* YO2 (yttrium oxide) (I4/mmm, tetragonal): r²SCAN Js 0.00 T, absolute value of the spin polarization at EF 0.00 %
* Fe5N (P2/m): r²SCAN Js 2.37 T, absolute value of the spin polarization at EF 65 %, ferromagnetic stabilization energy relative to the lowest competing magnetic order 35 meV per magnetic atom
* Zn2CoMnO4 (zinc cobalt manganese oxide) (Pm, monoclinic): r2SCAN+U (remark: the magnetic order is undecided) Js 0.24 T, ferromagnetic stabilization energy relative to the lowest competing magnetic order -85 meV per magnetic atom
* Ta2PtSn3 (P4/mmm): r²SCAN (remark: the magnetic order is undecided) Js 0.00 T, absolute value of the spin polarization at EF 0.00 %, ferromagnetic stabilization energy relative to the lowest competing magnetic order -1 meV per magnetic atom
* Cu3VO5 (copper vanadium oxide) (P2/c, monoclinic): r2SCAN+U (remark: the magnetic order is undecided) Js 0.00 T, ferromagnetic stabilization energy relative to the lowest competing magnetic order -1 meV per magnetic atom
* gadolinium chromate(V) (I4_1/amd, tetragonal): r2SCAN+U Js 1.14 T, ferromagnetic stabilization energy relative to the lowest competing magnetic order 2 meV per magnetic atom [experiment: saturation moment per atom 1.312 μB (powder, 4 K, SQUID magnetometry at 9 T)]
* BiSi2O4 (C2, monoclinic): r2SCAN+rVV10 Js 0.00 T, absolute value of the spin polarization at EF 0.00 %, ferromagnetic stabilization energy relative to the lowest competing magnetic order -7 meV per magnetic atom
* LaFe2Si2 (lanthanum iron silicide) (I4/mmm, tetragonal): r²SCAN Js 0.00 T, absolute value of the spin polarization at EF 0.00 %, ferromagnetic stabilization energy relative to the lowest competing magnetic order -11.7 meV per magnetic atom